HfCr2In (P4/mmm) | SCAN (remark: not the ground state) | max. atomic spin moment m_s 2.642 Bohr magnetons
Pt4NiAg (P4/mmm, tetragonal), ferromagnetic (110) planes stacked antiferromagnetically | optB86b-vdW+SOC | max. atomic spin moment m_s 0.243 Bohr magnetons | maximum absolute site-resolved orbital moment m_orb 0.004 Bohr magnetons
LiLa2FeO6 (R-3, rhombohedral) | PBEsol+U (remark: not the ground state) | max. atomic spin moment m_s 2.819 Bohr magnetons
CuSeO3 (copper selenite) (P21/m, monoclinic), using the AgSeO3 cell parameters | DFT-HSE06 | max. atomic spin moment m_s 0.712 Bohr magnetons; vs experiment: unstrained CuSeO3 (monoclinic, P21/c): ordered moment 0.73 μB (for Cu, 1.5 K, neutron diffraction)
Rb2AgCrI6 (P-3m1, trigonal), ferromagnetic (10-11) planes stacked antiferromagnetically | DFT-r2SCAN | max. atomic spin moment m_s 3.233 Bohr magnetons | total energy with respect to the ferromagnetically initialized calculation -4.73 meV per Cr atom
SrCu3Ge4O12 (Im-3, cubic), (001) plane strained biaxially by +2% | MGGAC | max. atomic spin moment m_s 0.721 Bohr magnetons
InCoF6 (R-3) | DFT-HSE06 | max. atomic spin moment m_s 3.335 Bohr magnetons
Na2ScTiO4 (P2/m, monoclinic) | PBEsol+U+SOC | max. atomic spin moment m_s 0.905 Bohr magnetons | maximum absolute site-resolved orbital moment m_orb 0.038 Bohr magnetons